Calculated properties

compound, symmetry, system, functional, remark, result, measured
TaPd2, Immm, -, DFT (PBEsol), -, E_form -0.49 eV/atom, -
Ca1 O3 Ti1, "R-3, no. 148", -, DFT (PBEsol), without LO-TO splitting, highest Γ-point phonon frequency 690 1/cm, -
rutile GeO2, -, -, DFT (PBEsol), -, Θ_D (elastic) 727.7 K, Debye temperature = 870 K (tetragonal)
rocksalt BaS, -, (111)-plane biaxial strain: -0.75%, r2SCAN meta-GGA, -, V/N 32.8 Å3/atom, unstrained BaS (Fm-3m): volume = 32.58 Å³/atom (diffraction)
A7 Sb, -, -, DFT (PBEsol), -, ab-plane unscreened plasma frequency 2.733 eV; ω_p ∥ c 1.933 eV; orientationally averaged ρλ figure of merit 72.67 10⁻¹⁶ Ω m²; ρλ perpendicular to the c-axis 62.64 10⁻¹⁶ Ω m²; ρ_0λ along c 106.9 10⁻¹⁶ Ω m², -
Ag1 O2 Rh1, "R-3m, no. 166", -, DFT (PBEsol), -, density 8.421 g/cm^3; mean NN distance 2.185 angstrom; a 2.989 angstrom; unit-cell parameter c 18.56 angstrom; Ag-site bond length averaged over the 6 nearest neighbours 2.670 angstrom, "a = 3.069, c = 18.591 Å (powder X-ray diffraction)"
Ni3Y2S2, R-3m, -, DFT-LDA, -, calculated bandgap energy 0.00 eV, -
hexagonal La2O2S, P-3m1, +3% biaxial strain in the (0001) plane, r2SCAN meta-GGA, -, average electron effective mass 0.99 m₀, -
C1 Cd1 Se3, "R-3c, no. 167", -, DFT (PBEsol), -, lowest zone-center optical phonon frequency (negative if imaginary) -54.35 1/cm, -
Ga3 N2 P1, "P3m1, no. 156", -, r2SCAN meta-GGA, -, calculated bandgap energy 0.00 eV, -
RuIr, P-6m2, -, WC, -, average DOS within approximately ±0.2 eV of the Fermi level 0.879 states/eV per atom, -
LiIrIn2, Fm-3m, -, DFT (PBEsol), -, a 6.446 angstrom; density 10.63 g/cm^3; mean NN distance 2.791 angstrom, a = 6.464 Å (diffraction)